Calculated properties

Formula  Space group  System  Method  Remark  E_vac − E_CBM [eV]  observed
MgZnO2  I41/amd  (001) surface, 10.6 Å film  r2SCAN  -  2.61  -
(001) HgP2 surface  P4_32_12  film 14.7 angstroms in thickness  PBEsol  -  3.57  -
(010) ScIn4N5 surface  Cm  film 7.0 angstroms in thickness  r2SCAN  -  3.94  -
(010) In2AlNP2 surface  Imm2  film 9.8 angstroms in thickness  LDA  -  4.62  -
(100) CsMgBi surface  P4/nmm  film 10.0 angstroms in thickness  BLYP+D3(BJ)  -  1.70  -
RhTeBr  C2/m  sheet, 3 layers  HSE06+D3  -  4.21  -
(010) In4GaP4As surface  Imm2  film 8.2 angstroms in thickness  TASK  -  3.44  -
(010) CaZnAs surface  C2/m  film 10.5 angstroms in thickness  r²SCAN+rVV10  -  2.94  -
(110) SnGe5 surface  Cmc2_1  12.3 Å thick hydrogen-passivated film  r2SCAN  -  3.46  -
(001) rocksalt common salt surface  Fm-3m  film 11.2 angstroms in thickness  MS2  -  1.20  NaCl (Fm-3m): electron affinity = 0.8 eV (published photoelectric threshold minus luminescence-excitation gap)
(001) thallium(I) astatide surface  Fm-3m  film 14.0 angstroms in thickness  PBEsol+SOC  -  3.60  -
SnGeS2Se2  Cm  two-dimensional (2D) nanosheet, 2-layer slab  r²SCAN+D3(BJ)  doubtful  5.39  -